First-principles data

[DFT-PBEsol] K2MgH4(001) (I4/mmm), d_slab = 20.1 Å: CBM depth below vacuum = 0.69 eV
[MACE-MPA-0 (machine-learned potential)] Cu3Ni3Sb2 (Fmmm): formation energy per atom = -0.01 eV per atom
[DFT-HSE06] Ba4Zn2As2BiSb (Pm): calculated bandgap energy = 0.88 eV
[HISS] Ca2ZrPbO6 (R3): calculated maximum gap around the Fermi energy = 4.874 eV, calculated HOMO-LUMO energy gap ΔE_HL = 4.874 eV
[r2SCAN+D4] In3Ga3SeTe5 (Cm), ultrathin sheet, 2L: cleavage energy E_cl = 0.23 J/m2
[TASK] tetradymite-type Bi2Te2Se (R-3m): calculated maximum gap around the Fermi energy = 1.046 eV, calculated HOMO-LUMO energy gap ΔE_HL = 1.046 eV [experimental value: band gap 0.3 eV]
[DFT-PBEsol] Mn2PtPd(110) (Pmmm), d_slab = 4.4 Å (remark: not the ground state): surface energy σ = 1.61 J/m2
[DFT-r2SCAN] alpha-WO3 (P4/ncc), point defect Pt_{W}, 1/8 substitution (remark: doubtful: the cells may differ in a second way, such as a distortion that only some of them made, so their differences needn't come from the stated change): relative change in mean atomic volume = -0.313 %
[DFT-HSE06] Zn2SSe (Pmc21), neutral Se vacancy (site 2 of 2), 32-atom cell, from the pure elements (remark: doubtful: it includes the strain energy of another functional's geometry): defect formation enthalpy ΔH_f = 3.41 eV
[DFT-PBEsol] ordered Ge0.75Si0.25 (C2), neutral point defect Si_{Ge} (site 5 of 5), supercell of 24 atoms, under germanium-rich conditions: defect formation enthalpy ΔH_f = -0.41 eV
[TM] Sc4GeS2 (P21/m), Pb substituting for Ge, 1 in 4: near-Fermi-level density of states (DOS, window half-width ≈ 0.4 eV) = 0.643 states/eV per atom
[r2SCAN+D3(BJ)+SOC] TaIrZn2(100) (I-4m2), d_slab = 6.3 Å: surface energy σ = 2.45 J/m2
[DFT-HSE06] Ca2RhF8 (C2/m), (001) surface, 12.7 Å film: mean nearest-neighbour distance = 1.999 angstrom, slab thickness between the outermost nuclei = 11.25 angstrom, closest atom–atom distance = 1.856 angstrom
[DFT-r2SCAN] SrNiO3 (P63mc), (10-10) surface, 9.3 Å film: valence band maximum below the vacuum level = 4.49 eV
[EAM (force field)] Cu3Pt2Ag4 (Fmm2): Voigt–Reuss–Hill shear modulus = 44.55 GPa, aggregate Young's modulus Y (VRH) = 120.2 GPa, highest Gamma-point phonon wavenumber of the calculated cell = 192.8 1/cm, ΔH_mix relative to Pt5Ag4 (I4/mmm) and Cu5Ag4 (I4/mmm) = -11.45 meV per atom, Poisson's ratio (Hill) = 0.349, polycrystalline longitudinal elastic wave velocity v_l = 3.892 km s⁻¹
[DFT-PBEsol] NbMoPt2Al4 (Pmm2), neutral Pt vacancy (next to 6 Al, 4 Nb and 2 Pt), 32-atom cell, from the pure elements: defect formation enthalpy ΔH_f = 0.99 eV
[r2SCAN+rVV10] stibnite Sb2S3 (Pnma): unit-cell edge length a = 11.47 angstrom, lattice constant b = 3.842 angstrom, c-axis lattice parameter = 11.20 angstrom [experimental value: a = 11.311, b = 3.839, c = 11.223 Å (diffraction, on the paper's own axes)]
[r2SCAN+D3(BJ)] Rb2NaRhF6 (Fm-3m), (110) surface, 6.0 Å film: valence band maximum below the vacuum level = 5.32 eV
[DFT-r2SCAN] Li2CaAg2As2 (R-3m), neutral point defect As_{Ag}, periodic cell with 28 atoms: near-Fermi-level density of states (DOS, window half-width ≈ 0.4 eV) = 0.082 states/eV per atom
[DFT-HSE06] Au2InSn3 (P-6m2), point defect Zn_{Sn} (site 4 of 4), 1/18 substitution (remark: doubtful: it includes the strain energy of another functional's geometry): energy of substitution = 0.22 eV
[DFT-r2SCAN] ordered Sn0.125Ge0.75Si0.125 (P3m1), point defect Bi_{Ge} (site 8 of 12), 1/36 substitution: energy of substitution = 1.40 eV
[DFT-r2SCAN] FeCoAl (P3m1), neutral point defect V_{Fe} (14-fold site), pure-element reservoirs, 36-atom supercell: defect formation enthalpy ΔH_f = 0.70 eV
[optB88-vdW] ZrTiSe4 (P2/m), Al substituting for Zr, 1 in 4: near-Fermi-level density of states (DOS, window half-width ≈ 0.4 eV) = 0.236 states/eV per atom
[DFT-PBEsol] Zr2InN MAX phase, point defect Si_{In}, 1/8 substitution: near-Fermi-level density of states (DOS, window half-width ≈ 0.4 eV) = 0.395 states/eV per atom